Compound, Symmetry, Case, Functional, Remark, Calculated band-gap energy [eV], experiment
YTlPbI6, P312, -, HSE06, -, 3.89, -
InYO₃, "Pnma, orthorhombic", +0.75% shear strain between [001] and [010], HISS, -, 5.19, "unstrained InYO3 (P63cm): band gap = 3.8 eV (powder, diffuse reflectance edge)"
RuHf₄, "I4/m, tetragonal", at 6 GPa, OFR2, -, 0.00, -
Co₂SbAsSe₂, "P2₁, monoclinic", -, PBEsol+U, -, 0.52, -
YNiAl2, Cmcm, -, PBEsol, -, 0.00, -
Nb2Mn3Sn, R-3m, -, HISS, -, 0.00, -
AgCuCaBa, "Amm2, orthorhombic", on the lattice of BaCaAuAg, WC, -, 0.00, -
GaTlLa₄Mg₂N₂, "I4/mmm, tetragonal", -, LDA, -, 0.00, -
AlSe, "Pnnm, orthorhombic", -, r²SCAN, -, 1.90, -
PbAt₂, "P6₃mc, hexagonal", +2.4% uniaxial strain along [11-20], HSE06, -, 2.12, -
NiNbSi, "I4/mmm, tetragonal", -, HSEsol+SOC, -, 0.00, -
Be₂SSe, "P4̄m2, tetragonal", -1% biaxial strain in the (100) plane, HSE06, -, 3.36, -
TiCdK₂O₄, "I4̄, tetragonal", -, GW (G0W0 from HSE06), -, 5.18, -
NbVN2, P3m1, on the lattice of NbAlN2, HSE06, -, 0.00, -
HfAlC2, P4/mmm, "+2.4% uniaxial strain along [001], other dimensions held", HISS, -, 0.00, -
InCd₂KSe₄, "I4̄2m, tetragonal", -, HSE06, doubtful: it relaxed to a cell whose proportions differ from the given one's by over 8%, 1.66, -